hexagonal niobium disilicide(0001), slab thickness = 13.1 Å; revPBE (remark: doubtful: it includes the strain energy of another functional's geometry); γ$_{surf}$: 2.11 J/m2
tungsten trisulfide (space group Imma), neutral Li interstitial, supercell of 32 atoms, under sulfur-rich conditions; RPBE (remark: doubtful: it includes the strain energy of another functional's geometry); E$_{f}$: -1.54 eV
Hf$_{2}$ZrS$_{4}$Te$_{2}$, neutral Zr on the Hf site in a sheet, 36-site supercell; HSE06@PBE; conduction band minimum below the vacuum level: 4.65 eV
δ-Ni$_{2}$Al$_{3}$(0001), slab thickness = 9.8 Å; GGA-PBE; average nearest-neighbour interatomic distance: 2.426 Å; vertical distance between the film's topmost and bottommost nuclei: 8.194 Å; shortest interatomic distance d$_{min}$: 2.412 Å
hexagonal germanium dioxide; GGA-PBE; elastic modulus C$_{44}$: 33.23 GPa; Poisson's ratio from the Hill-averaged bulk and shear moduli: 0.222; longitudinal wave velocity of the polycrystalline aggregate: 4.239 km s⁻¹; transverse acoustic velocity v$_{T}$ in polycrystalline form: 2.534 km s⁻¹; θ$_{D}$^el: 343.1 K [measured: C44 = 38.6 GPa (single crystal, Brillouin scattering), longitudinal speed of sound = 4.1 km/s (α-quartz, polycrystal), transverse speed of sound = 2.55 km/s (α-quartz, polycrystal); GeO2 (amorphous): Poisson's ratio = 0.21; GeO2 (rutile, P42/mnm): Debye temperature = 773.3 K (293 K, from elastic constants, Hill average of single-crystal elastic constants, ultrasonic pulse)]
ordered Si$_{1.5}$Ge$_{0.5}$C (space group Imm2), P-on-C substitution, 10% P-doped; GGA-PBE; mean density of states in a window of roughly ±0.4 eV centred on E$_{F}$: 0.148 states/eV per atom
LiRhAl$_{2}$ (space group Fm-3m), neutral vacancy on the Rh sublattice, 32-site supercell; LAK; mean density of states in a window of roughly ±0.4 eV centred on E$_{F}$: 0.336 states/eV per atom
PdAu (space group R-3m), Pt-on-Au substitution, -0.5% equibiaxial strain in (0001) ∥ cubic {111}, replacing 1 in every 16; GGA-PBEsol; ΔE$_{sub}$: 0.38 eV